orthorhombic Sn$_{2}$FeK$_{2}$O$_{6}$ (#20); PBE+U; lattice constant a: 6.956 Å; lattice constant b: 10.93 Å; lattice constant c: 11.40 Å
tetragonal Fe$_{2}$CaO$_{4}$ (#141); PBE0; largest spin moment on one atom: 4.197 μB; vs experiment: Fe2CaO4 (Pnma): ordered moment 4 μB (for Fe, 4.2 K)
tetragonal NbLi$_{4}$O$_{4}$ (#87); DFT (PBEsol); formation energy: -2.2 eV per atom
Ga5P4As (Cm); AM05; calculated smallest direct gap: 1.546 eV; vs experiment: GaP0.8As0.2 (alloy, F-43m): smallest direct gap 2.44 eV (polycrystal, 1e+17 carriers per cm³, 300 K, electroreflectance)
HfTaSn2S8, freestanding sheet, biaxially strained in plane by -0.75%; DFT (PBEsol); mean distance to the nearest neighbour: 2.497 Å; height between the outermost atoms: 3.046 Å; shortest distance from Hf to its first shell of neighbours: 2.521 Å; longest distance from Hf to its first shell of neighbours: 2.562 Å
rhombohedral AlY$_{3}$O$_{6}$ (#146), -0.8% biaxial strain in the (0001) plane; DFT (PBEsol); energy relative to the unstrained cell: 1.832 meV/atom; mean in-plane stress, positive in tension: -2.769 GPa
ZrC (P63/mmc), at 5 GPa; DFT (PBE); volume: 13 Å³ per atom; vs experiment: ZrC (Fm-3m) at ambient pressure: volume 12.98 Å³/atom (298 K, diffraction)
ordered In$_{0.5}$Ga$_{0.5}$S, freestanding sheet; HSE06@PBE (remark: doubtful); ionization energy: 6.7 eV